Calculated properties

Crystal & Symmetry & System & Method & Remark & Result & measured \\
\hline
LiAlMo$_{2}$O$_{8}$ & P$\bar{1}$, triclinic & Ta$_\text{Mo}$ center (site 1 of 2), on 1 of 8 sublattice sites & PBEsol+U & - & computed widest gap near the Fermi level 2.855 eV; computed gap between filled and empty levels 0.351 eV & - \\
Sr2AuBiO6 & C2/m & - & HSE06 & - & computed widest gap near the Fermi level 3.074 eV; computed gap between filled and empty levels 3.074 eV & - \\
H$_{4}$CrO$_{2}$Cl$_{2}$ & C2/m, monoclinic & - & PBEsol & not the ground state & computed widest gap near the Fermi level 0.565 eV; computed gap between filled and empty levels 0.565 eV & - \\
SrAgCrSe$_{3}$ & P2$_{1}$/m, monoclinic & - & HSE06 & - & computed widest gap near the Fermi level 0.932 eV; computed gap between filled and empty levels 0.932 eV; largest spin moment on one atom 3.224 μB & - \\
ferroelectric LiTaO$_{3}$ & - & Au$_\text{Ta}$ center, on 1 of 14 sublattice sites & revM11 & - & computed widest gap near the Fermi level 9.095 eV; computed gap between filled and empty levels 9.095 eV & undoped LiTaO3 (R3c): band gap 4.5 eV (UV absorption edge) \\
SiO$_{2}$ & Im$\bar{3}$m, cubic & B$_\text{Si}$ center, on 1 of 8 sublattice sites & TPSS & - & computed widest gap near the Fermi level 5.513 eV; computed gap between filled and empty levels 0.146 eV & undoped SiO2 (quartz, P3121): band gap 9.0 eV (approximate) \\
CaY2SnO6 & R3 & - & HSE06 & - & computed widest gap near the Fermi level 5.325 eV; computed gap between filled and empty levels 5.325 eV & - \\
CsGeBrI$_{2}$ & P1, triclinic & Se$_\text{I}$ center, on 1 of 14 sublattice sites & LDA & - & computed widest gap near the Fermi level 0.394 eV; computed gap between filled and empty levels 0.000 eV & - \\
RbCrC$_{2}$O$_{6}$ & R$\bar{3}$, rhombohedral & - & evGW@r2SCAN & - & computed widest gap near the Fermi level 6.772 eV; computed gap between filled and empty levels 6.772 eV & - \\
ZrS3 & P21/m & Co substituting for S (site 1 of 3), 1 in 24 & HSE06 & doubtful & computed widest gap near the Fermi level 0.529 eV & undoped ZrS3 (P21/m): band gap 1.91 eV \\
SrUO4 & R-3m & S substituting for O (10-fold site), 3.57% S & PBEsol & - & computed widest gap near the Fermi level 1.654 eV; computed gap between filled and empty levels 1.654 eV & - \\
WMo$_{3}$S$_{4}$Te$_{4}$ & Cm, monoclinic & Sb$_\text{Te}$ center (site 4 of 4), on 1 of 16 sublattice sites & HSE06+D3(BJ) & - & computed widest gap near the Fermi level 0.667 eV; computed gap between filled and empty levels 0.000 eV & - \\